Computed values

LaAlSi [I41md]; LDA; a-axis lattice constant 4.245 angstrom; c lattice constant 14.55 angstrom; mass per unit volume 4.916 g/cm3; ⟨dNN⟩ 2.688 angstrom; vs lab value: a = 4.308, c = 14.662 Å (body-centered tetragonal, LaPtGe-type, powder x-ray diffraction)
CoPtNi6Si8 [Pm]; GGA-PBEsol; a-axis lattice constant 5.133 angstrom; unit-cell parameter b 3.363 angstrom; c lattice constant 11.27 angstrom; mass per unit volume 7.094 g/cm3; ⟨dNN⟩ 2.276 angstrom; lattice angle β of the conventional cell 90.26 °
ordered Mg0.6Zn0.4O [R-3m], [1-100] axis strained uniaxially by -1%; GGA-PBEsol; a-axis lattice constant 2.976 angstrom; c lattice constant 36.71 angstrom; mass per unit volume 4.986 g/cm3; ⟨dNN⟩ 2.097 angstrom; min. O–1NN distance 2.085 angstrom; d_max from O to its first coordination shell 2.141 angstrom
VNbSe4 [Cmmm], +1% biaxial strain parallel to (001); GGA-PBEsol; a-axis lattice constant 8.757 angstrom; unit-cell parameter b 8.821 angstrom; c lattice constant 3.331 angstrom; mass per unit volume 5.934 g/cm3; ⟨dNN⟩ 2.469 angstrom; min. V–1NN distance 2.422 angstrom
BaPbTeSe [R3m]; GGA-PBE; a-axis lattice constant 4.699 angstrom; c lattice constant 22.95 angstrom; mass per unit volume 6.256 g/cm3; ⟨dNN⟩ 3.252 angstrom; min. Pb–1NN distance 3.239 angstrom; d_max from Pb to its first coordination shell 3.269 angstrom
PbCd5S2Se4 [Cm], [010] axis strained uniaxially by +0.75%; r²SCAN; a-axis lattice constant 18.73 angstrom; unit-cell parameter b 4.339 angstrom; c lattice constant 8.778 angstrom; mass per unit volume 5.445 g/cm3; ⟨dNN⟩ 2.622 angstrom; min. Cd–1NN distance 2.528 angstrom
Ti5NbN6 [P-3m1]; r²SCAN; a-axis lattice constant 3.009 angstrom; c lattice constant 14.88 angstrom; mass per unit volume 5.922 g/cm3; ⟨dNN⟩ 2.124 angstrom; min. Ti–1NN distance 2.104 angstrom; d_max from Ti to its first coordination shell 2.128 angstrom
Ba2LaFe3O9 [P-3m1], [11-20] axis strained uniaxially by -1%; LDA; a-axis lattice constant 5.423 angstrom; c lattice constant 6.627 angstrom; mass per unit volume 7.179 g/cm3; ⟨dNN⟩ 2.060 angstrom; min. La–1NN distance 2.618 angstrom; d_max from La to its first coordination shell 2.712 angstrom
ordered Rb0.4K0.6Cl [C2/m], -1% biaxial strain parallel to (001); GGA-PBEsol; a-axis lattice constant 15.93 angstrom; unit-cell parameter b 5.290 angstrom; c lattice constant 6.655 angstrom; mass per unit volume 2.865 g/cm3; ⟨dNN⟩ 3.217 angstrom; min. Rb–1NN distance 3.269 angstrom
InGaSeTe [P-6m2]; PBE+D3(BJ); a-axis lattice constant 4.051 angstrom; c lattice constant 16.54 angstrom; mass per unit volume 5.527 g/cm3; ⟨dNN⟩ 2.650 angstrom
GeSi3O8 [C2]; GGA-PBEsol; a-axis lattice constant 7.115 angstrom; unit-cell parameter b 7.110 angstrom; c lattice constant 7.010 angstrom; mass per unit volume 2.668 g/cm3; ⟨dNN⟩ 1.633 angstrom; lattice angle β of the conventional cell 90.26 °
rock-salt SmO; GGA-PBE; a-axis lattice constant 5.036 angstrom; mass per unit volume 8.652 g/cm3; ⟨dNN⟩ 2.518 angstrom; min. Sm–1NN distance 2.518 angstrom; d_max from Sm to its first coordination shell 2.518 angstrom; vs lab value: a = 4.943 Å (powder)
RbAgI2 [P-3m1]; GGA-PBEsol; a-axis lattice constant 4.523 angstrom; c lattice constant 8.002 angstrom; mass per unit volume 5.237 g/cm3; ⟨dNN⟩ 3.176 angstrom; min. Rb–1NN distance 3.571 angstrom; d_max from Rb to its first coordination shell 4.001 angstrom
NiVAs2 [Pmn2_1], [100] axis strained uniaxially by +1.6%; GGA-PBEsol; a-axis lattice constant 3.421 angstrom; unit-cell parameter b 5.511 angstrom; c lattice constant 6.118 angstrom; mass per unit volume 7.471 g/cm3; ⟨dNN⟩ 2.394 angstrom; min. Ni–1NN distance 2.405 angstrom
Ga2Al2P3As [Pm]; GGA-PBEsol; a-axis lattice constant 6.745 angstrom; unit-cell parameter b 3.895 angstrom; c lattice constant 12.91 angstrom; mass per unit volume 3.591 g/cm3; ⟨dNN⟩ 2.372 angstrom; lattice angle β of the conventional cell 100.0 °
AlTaO4 [P-42_1m]; GGA-PBEsol; a-axis lattice constant 4.714 angstrom; c lattice constant 5.724 angstrom; mass per unit volume 7.098 g/cm3; ⟨dNN⟩ 1.891 angstrom; vs lab value: AlTaO4 (alumotantite, Pbcn): density 7.47 g/cm³
alpha-NaOH [Cmcm]; GGA-PBE; a-axis lattice constant 3.436 angstrom; unit-cell parameter b 11.61 angstrom; c lattice constant 3.422 angstrom; mass per unit volume 1.947 g/cm3; ⟨dNN⟩ 1.425 angstrom; min. Na–1NN distance 2.335 angstrom; vs lab value: a = 3.404 Å (alpha, orthorhombic, 300 K, Cmcm setting, synchrotron powder X-ray diffraction, on the paper's own axes), density 2.03 g/cm³
ordered Hf0.5Zr0.5O2 [P-4m2], -1.5% biaxial strain parallel to (001); GGA-PBE; a-axis lattice constant 3.551 angstrom; c lattice constant 5.292 angstrom; mass per unit volume 8.303 g/cm3; ⟨dNN⟩ 2.057 angstrom; min. O–1NN distance 2.051 angstrom; d_max from O to its first coordination shell 2.062 angstrom
Pd2Ge [P63/mmc]; GGA-PBEsol; a-axis lattice constant 4.269 angstrom; c lattice constant 5.564 angstrom; mass per unit volume 10.80 g/cm3; ⟨dNN⟩ 2.570 angstrom; min. Ge–1NN distance 2.465 angstrom; d_max from Ge to its first coordination shell 2.830 angstrom; vs lab value: Pd2Ge (Fe2P type, P-62m): density 10.69 g/cm³ (X-ray density)
Ga4B3P7 [Cm]; GGA-PBE; a-axis lattice constant 15.85 angstrom; unit-cell parameter b 3.566 angstrom; c lattice constant 8.828 angstrom; mass per unit volume 3.804 g/cm3; ⟨dNN⟩ 2.112 angstrom; lattice angle β of the conventional cell 112.5 °
Pb4SnS3Te2 [I4mm], -1.5% biaxial strain in the (001) plane; LDA; a-axis lattice constant 4.236 angstrom; c lattice constant 30.40 angstrom; mass per unit volume 7.906 g/cm3; ⟨dNN⟩ 2.872 angstrom; min. Pb–1NN distance 2.810 angstrom; d_max from Pb to its first coordination shell 3.489 angstrom
PtPdAu6 [P4/mmm], +1.2% biaxial strain in the (001) plane; GGA-PBE; a-axis lattice constant 4.162 angstrom; c lattice constant 7.989 angstrom; mass per unit volume 17.80 g/cm3; ⟨dNN⟩ 2.883 angstrom; min. Pt–1NN distance 2.887 angstrom; d_max from Pt to its first coordination shell 2.943 angstrom
orthorhombic perovskite BaTiO3, +2.4% biaxial strain parallel to (001); LDA; a-axis lattice constant 4.017 angstrom; unit-cell parameter b 5.722 angstrom; c lattice constant 5.533 angstrom; mass per unit volume 6.089 g/cm3; ⟨dNN⟩ 2.061 angstrom; min. Ti–1NN distance 1.864 angstrom; vs lab value: BaTiO3 (Amm2): a = 3.983, b = 5.675, c = 5.695 Å (diffraction, on the paper's own axes); unstrained BaTiO3 (phase II): density 6.02 g/cm³ (calculated density, as from X-ray cell)
ordered Hf0.25Zr0.75Se2 [P-4m2], at p = 1 GPa; LDA; a-axis lattice constant 4.533 angstrom; c lattice constant 13.08 angstrom; mass per unit volume 6.697 g/cm3; ⟨dNN⟩ 2.641 angstrom